YCo$_2$Ge$_2$ (I4/mmm, tetragonal), (001) biaxial strain, ε = -3% by r2SCAN → volume 15.0 Å³/atom
CN (Pnnm, orthorhombic) by MACE-MPA-0+D3(BJ) (machine-learned potential) (remark: without LO-TO splitting) → highest zone-center phonon frequency 1175 cm-1; vs experiment: CN (Pbca): highest zone-centre phonon 2340 cm⁻¹ (20 K, Raman spectroscopy)
Sr2ZnTe2F2 (P-4m2) by LDA → mean electron effective mass 0.21 m_e
Cd$_2$Sn$_2$SSe$_3$ (Pmm2, orthorhombic), in the Pb$_2$Sn$_2$SSe$_3$ lattice by r2SCAN → lowest optical phonon at the zone centre (negative if imaginary) -153.7 cm⁻¹
Y$_4$Al$_3$N$_7$ (R3m, rhombohedral) by r2SCAN (remark: without LO-TO splitting) → highest zone-center phonon frequency 686 cm-1
Zr$_3$GeO$_8$ (C2/m, monoclinic) by HSE06 → computed smallest direct gap 3.890 eV
MgHfZnGa (Pmmm), +1.5% biaxial strain in the (010) plane by PBEsol → computed band gap 0.00 eV
Nb$_2$O$_2$IBr$_3$ (P1, triclinic), +2% uniaxial strain parallel to [010] by rVV10 (remark: without LO-TO splitting) → highest zone-center phonon frequency 417 cm-1
Ti6PtTe2 (P-62m) by WC (remark: doubtful: it includes the strain energy of another functional's geometry) → formation energy -0.59 eV/atom
ScPt2Ga (I-4m2) by MACE-MPA-0 (machine-learned potential) → bulk modulus 160 GPa
MgZn$_2$As$_2$ (P$\bar{3}$m1, trigonal) by HLE17 → computed band gap 0.61 eV
BeMgSnSiP$_4$ (I$\bar{4}$, tetragonal) by r2SCAN → formation energy -0.36 eV/atom
PdGaSn (F$\bar{4}$3m, cubic) by PET-OMAD-S (machine-learned potential) → bulk modulus 93 GPa
LaNiGe2Sn (I4mm) by r2SCAN → density of states within about 0.2 eV of the Fermi level 0.260 states/eV per atom
Hg$_4$MgS$_5$ (R3m, rhombohedral) by PBEsol → lowest optical phonon at the zone centre (negative if imaginary) 19.47 cm⁻¹, lattice thermal conductivity across the c axis at 300 K 2.195 W/(m K)
Sr$_2$GeSiN$_4$ (I$\bar{4}$, tetragonal) by r2SCAN → hole mass (harmonic mean over directions) 1.302 m_e